MACE-MPA-0 (machine-learned potential) run on Co2FeZn (space group P4/mmm) finished: G_Hill = 85.18 GPa, isotropic Young's modulus in the Voigt–Reuss–Hill (VRH) scheme = 218.7 GPa, C11 = 243.9 GPa, C12 = 143.4 GPa, C13 = 132.9 GPa, C33 = 216.6 GPa
LDA run on diamond-cubic germanium finished: G_Hill = 55.36 GPa, isotropic Young's modulus in the Voigt–Reuss–Hill (VRH) scheme = 132.5 GPa, C11 = 128.0 GPa, C12 = 45.40 GPa, C44 = 67.35 GPa [experiment: shear modulus = 54.5 GPa (isotropic aggregate from single-crystal elastic constants), Young's modulus = 128 GPa, C11 = 129 GPa (single crystal, 300 K), C12 = 48 GPa (cubic, single crystal, 298 K), C44 = 67 GPa (single crystal, 293 K, ultrasonic)]
SevenNet-0 (machine-learned potential) run on BaPbHf2O6 (space group Amm2) finished: G_Hill = 75.27 GPa, isotropic Young's modulus in the Voigt–Reuss–Hill (VRH) scheme = 192.4 GPa, Hill-averaged Poisson ratio = 0.278, longitudinal sound velocity vl (polycrystalline) = 5.213 km/s, transverse acoustic velocity vT in polycrystalline form = 2.892 km/s, θD from elastic constants = 391.4 K
PBE run on GaAlAsSb (space group R3m) finished: G_Hill = 33.78 GPa, isotropic Young's modulus in the Voigt–Reuss–Hill (VRH) scheme = 83.98 GPa, C11 = 105.7 GPa, C12 = 32.15 GPa, C13 = 25.60 GPa
LDA run on GeSSe (space group P3m1) finished: G_Hill = 23.22 GPa, isotropic Young's modulus in the Voigt–Reuss–Hill (VRH) scheme = 59.04 GPa, C11 = 140.4 GPa, C12 = 48.18 GPa, C13 = 21.40 GPa, C33 = 32.63 GPa
MACE-MPA-0 (machine-learned potential) run on YGa2N3 (space group P-3m1) finished: G_Hill = 39.38 GPa, isotropic Young's modulus in the Voigt–Reuss–Hill (VRH) scheme = 109.4 GPa, C11 = 256.6 GPa, C12 = 119.1 GPa, C13 = 92.30 GPa, C33 = 368.0 GPa
LDA run on rutile HfO2 (space group P42/mnm) finished: G_Hill = 109.0 GPa, isotropic Young's modulus in the Voigt–Reuss–Hill (VRH) scheme = 284.6 GPa, C11 = 298.0 GPa, C12 = 217.7 GPa, C13 = 168.9 GPa [experiment: HfO2 (P21/c): shear modulus = 109.2 GPa (powder, sonic resonance at room temperature); HfO2 (phase not stated): Young's modulus = 220 GPa]
MACE-MPA-0 (machine-learned potential) run on RuRh2Ni (space group P3m1) finished: G_Hill = 120.3 GPa, isotropic Young's modulus in the Voigt–Reuss–Hill (VRH) scheme = 312.7 GPa, C11 = 465.9 GPa, C12 = 197.2 GPa, C13 = 155.6 GPa, C33 = 404.6 GPa
EAM (force field) run on ZrTa (space group P-3m1) (remark: doubtful: it relaxed to a cell whose proportions differ from the given one's by over 8%) finished: G_Hill = 18.80 GPa, isotropic Young's modulus in the Voigt–Reuss–Hill (VRH) scheme = 53.38 GPa, C11 = 131.9 GPa, C12 = 116.9 GPa, C13 = 77.56 GPa, C33 = 191.0 GPa
r²SCAN run on TaMo3C4 (space group Pm-3m) finished: G_Hill = 184.5 GPa, isotropic Young's modulus in the Voigt–Reuss–Hill (VRH) scheme = 469.5 GPa, C12 = 174.8 GPa, C44 = 148.4 GPa
PBEsol run on CuPt-ordered In0.5Ga0.5Sb (space group R3m) (remark: doubtful: the k-mesh, or the interpolation on it, may be too coarse) finished: G_Hill = 23.00 GPa, isotropic Young's modulus in the Voigt–Reuss–Hill (VRH) scheme = 59.17 GPa, Hill-averaged Poisson ratio = 0.286, estimated Vickers hardness (empirical correlation) = 3.473 GPa, longitudinal sound velocity vl (polycrystalline) = 3.696 km/s, transverse acoustic velocity vT in polycrystalline form = 2.022 km/s
PET-OMat-S (machine-learned potential) run on MnNi2TiO6 (space group R3) finished: G_Hill = 84.85 GPa, isotropic Young's modulus in the Voigt–Reuss–Hill (VRH) scheme = 219.0 GPa, C11 = 310.8 GPa, C12 = 128.5 GPa, C13 = 113.3 GPa, C33 = 247.2 GPa
MACE-MPA-0 (machine-learned potential) run on Sr3GaNbO7 (space group I4mm) finished: G_Hill = 51.43 GPa, isotropic Young's modulus in the Voigt–Reuss–Hill (VRH) scheme = 130.9 GPa, C11 = 232.0 GPa, C12 = 72.95 GPa, C13 = 72.15 GPa, C33 = 84.24 GPa
MACE-MPA-0 (machine-learned potential) run on CoPtGeSi (space group Pmn2_1) finished: G_Hill = 70.07 GPa, isotropic Young's modulus in the Voigt–Reuss–Hill (VRH) scheme = 183.9 GPa, Hill-averaged Poisson ratio = 0.312, longitudinal sound velocity vl (polycrystalline) = 4.992 km/s, transverse acoustic velocity vT in polycrystalline form = 2.607 km/s, θD from elastic constants = 357.9 K
PET-OMAD-S (machine-learned potential) run on TlInSSe (space group P4/mmm) finished: G_Hill = 15.07 GPa, isotropic Young's modulus in the Voigt–Reuss–Hill (VRH) scheme = 41.54 GPa, C11 = 72.16 GPa, C12 = 45.15 GPa, C13 = 48.29 GPa, C33 = 86.53 GPa
MACE-MPA-0 (machine-learned potential) run on InGaAlSb3 (space group Cm) finished: G_Hill = 22.25 GPa, isotropic Young's modulus in the Voigt–Reuss–Hill (VRH) scheme = 57.61 GPa, Hill-averaged Poisson ratio = 0.294, estimated Vickers hardness (empirical correlation) = 3.360 GPa, longitudinal sound velocity vl (polycrystalline) = 3.898 km/s, transverse acoustic velocity vT in polycrystalline form = 2.104 km/s